UTl3 (Pm-3m)
functional: r²SCAN+SOC
D(E) averaged from about 0.4 eV below to about 0.4 eV above EF: 0.623 states/eV per atom
highest spin magnetic moment among all atomic sites: 2.553 μB
magnitude of the largest atomic orbital magnetic moment: 1.348 μB
lab value: ordered moment 1.6 μB (AuCu3 type, for U, 4.2 K, neutron diffraction)

Nb3WSi2C6 (P3m1)
functional: DFT (PBEsol)
D(E) averaged from about 0.4 eV below to about 0.4 eV above EF: 0.444 states/eV per atom

NiAg8In5 (Amm2)
functional: SOGGA
D(E) averaged from about 0.4 eV below to about 0.4 eV above EF: 0.347 states/eV per atom

SnTaVS6 (P-31m)
functional: DFT-LDA
remark: not the ground state
D(E) averaged from about 0.4 eV below to about 0.4 eV above EF: 0.495 states/eV per atom
near-EF spin polarization: 28.40 %
highest spin magnetic moment among all atomic sites: 0.455 μB

Fe2Si (P-3m1), spin-unpolarized
functional: DFT (PBEsol)
D(E) averaged from about 0.4 eV below to about 0.4 eV above EF: 1.542 states/eV per atom
energy relative to the ferromagnetically initialized state: 197.2 meV per Fe atom

ScV2B6 (P6/mmm), P6/mmm atomic arrangement with 42% mixed pairs
functional: optB88-vdW
D(E) averaged from about 0.4 eV below to about 0.4 eV above EF: 0.318 states/eV per atom

LaInCuTeSe2 (Pm)
functional: rev-vdW-DF2
D(E) averaged from about 0.4 eV below to about 0.4 eV above EF: 0.436 states/eV per atom

WMoC (Pca21), -0.8% uniaxial strain along [001]
functional: vdW-DF2
D(E) averaged from about 0.4 eV below to about 0.4 eV above EF: 0.548 states/eV per atom

Al3Se2S (C2/c)
functional: r2SCAN meta-GGA
D(E) averaged from about 0.4 eV below to about 0.4 eV above EF: 0.370 states/eV per atom
energy relative to the ordered Immm structure: 0.594 meV/atom

Zr3TaSi4C8 (P1)
functional: TM
D(E) averaged from about 0.4 eV below to about 0.4 eV above EF: 0.193 states/eV per atom

In2Pt (I4/mcm), cell parameters taken from In2Cu
functional: WC
D(E) averaged from about 0.4 eV below to about 0.4 eV above EF: 0.363 states/eV per atom

Zr4Co3NiSi4 (I-42m), +1.5% (001) biaxial strain
functional: DFT (PBEsol)
D(E) averaged from about 0.4 eV below to about 0.4 eV above EF: 1.155 states/eV per atom
total energy per atom referenced to zero strain: 5.777 meV/atom
⟨σ∥⟩ (tension positive): 3.970 GPa

MnFe14Al (Cmmm), +0.5% uniaxial strain parallel to [001]
functional: DFT (PBEsol)
D(E) averaged from about 0.4 eV below to about 0.4 eV above EF: 1.042 states/eV per atom
near-EF spin polarization: 25.06 %
highest spin magnetic moment among all atomic sites: 2.189 μB
total energy per atom referenced to zero strain: 0.201 meV/atom
σ (uniaxial, tension positive): 1.339 GPa

Zn4Pd6SnPb (C2/m)
functional: HSE06 hybrid DFT
D(E) averaged from about 0.4 eV below to about 0.4 eV above EF: 0.302 states/eV per atom

TiMoGe (Pnma), at p = 2.5 GPa
functional: DFT (PBEsol)
D(E) averaged from about 0.4 eV below to about 0.4 eV above EF: 0.542 states/eV per atom

Co8BC3 (C2/m), ferromagnetic configuration
functional: SCAN+rVV10
D(E) averaged from about 0.4 eV below to about 0.4 eV above EF: 0.720 states/eV per atom
near-EF spin polarization: -45.73 %
highest spin magnetic moment among all atomic sites: 0.715 μB

EuCu4Sn2 (I4/mcm)
functional: r2SCAN meta-GGA
D(E) averaged from about 0.4 eV below to about 0.4 eV above EF: 0.940 states/eV per atom
near-EF spin polarization: 70.71 %
highest spin magnetic moment among all atomic sites: 6.912 μB

PuRu2Si2 (Fmmm), +1.2% (001) biaxial strain
functional: PBEsol+SOC
remark: not the ground state
D(E) averaged from about 0.4 eV below to about 0.4 eV above EF: 1.456 states/eV per atom
highest spin magnetic moment among all atomic sites: 4.390 μB
magnitude of the largest atomic orbital magnetic moment: 2.727 μB

La6Co2Pd (P-31m), P-31m atomic arrangement with 33% mixed pairs
functional: BEEF-vdW
D(E) averaged from about 0.4 eV below to about 0.4 eV above EF: 1.221 states/eV per atom
total energy minus that of the P-31m configuration in which 67% of pairs are unlike: 9.277 meV/atom

ordered Hf3Te0.75S0.25 (P1), (001) biaxial strain, ε∥ = +3.6%, ε⊥ = 0
functional: r2SCAN meta-GGA
D(E) averaged from about 0.4 eV below to about 0.4 eV above EF: 0.626 states/eV per atom
⟨σ∥⟩ (tension positive): 8.492 GPa

Pb4Fe3O8Cl (P4/mmm), at p = 3 GPa
functional: r2SCAN meta-GGA
D(E) averaged from about 0.4 eV below to about 0.4 eV above EF: 0.172 states/eV per atom
near-EF spin polarization: -62.20 %
highest spin magnetic moment among all atomic sites: 4.087 μB
lab value: Pb4Fe3O8Cl (P4/mmm): ordered moment 3.94 μB (for Fe, at 10 K, by neutron diffraction, on a powder)

Co8Mn3AlGa4 (Pm-3m)
functional: HSE06 hybrid DFT
D(E) averaged from about 0.4 eV below to about 0.4 eV above EF: 0.498 states/eV per atom
near-EF spin polarization: -44.73 %
highest spin magnetic moment among all atomic sites: 3.567 μB

RbCoGaF6 (P-31m)
functional: WC
D(E) averaged from about 0.4 eV below to about 0.4 eV above EF: 0.471 states/eV per atom
near-EF spin polarization: -89.41 %
highest spin magnetic moment among all atomic sites: 2.770 μB

YCo2Si2 (Fmmm), cell parameters taken from UCo2Si2
functional: DFT (PBEsol)
D(E) averaged from about 0.4 eV below to about 0.4 eV above EF: 0.626 states/eV per atom

Ti3Fe3CN5 (P3m1), cell parameters taken from Ti3Al3CN5
functional: DFT (PBEsol)
D(E) averaged from about 0.4 eV below to about 0.4 eV above EF: 0.642 states/eV per atom
near-EF spin polarization: -38.86 %
highest spin magnetic moment among all atomic sites: 1.151 μB

Sr4Au6AlGa (Fmm2)
functional: HISS
D(E) averaged from about 0.4 eV below to about 0.4 eV above EF: 0.448 states/eV per atom

ZrW2 (P6_3/mmc), cell parameters taken from TiW2
functional: BEEF-vdW
D(E) averaged from about 0.4 eV below to about 0.4 eV above EF: 0.565 states/eV per atom

Ba4Sn3Ge9 (Cm), +1.6% uniaxial strain along [001]
functional: DFT (PBEsol)
D(E) averaged from about 0.4 eV below to about 0.4 eV above EF: 0.431 states/eV per atom
total energy per atom referenced to zero strain: 1.505 meV/atom
σ (uniaxial, tension positive): 1.146 GPa

ordered SnAs0.5P0.5 (Amm2)
functional: r2SCAN meta-GGA
D(E) averaged from about 0.4 eV below to about 0.4 eV above EF: 0.249 states/eV per atom

Ca2NbO3 (Immm), cell parameters taken from Ca2VO3
functional: DFT (PBEsol)
remark: doubtful: a missing or small moment may come from starting with too little spin, or none
D(E) averaged from about 0.4 eV below to about 0.4 eV above EF: 0.437 states/eV per atom

Pu5Si3 (I4/mcm)
functional: DFT (PBEsol)
D(E) averaged from about 0.4 eV below to about 0.4 eV above EF: 2.812 states/eV per atom
near-EF spin polarization: 76.22 %
Hill shear modulus: 14.59 GPa
E_Hill: 40.89 GPa
stiffness matrix element C11: 120.0 GPa
stiffness matrix element C12: 62.93 GPa

GeH2 (Pnma)
functional: DFT (PBEsol)
D(E) averaged from about 0.4 eV below to about 0.4 eV above EF: 0.063 states/eV per atom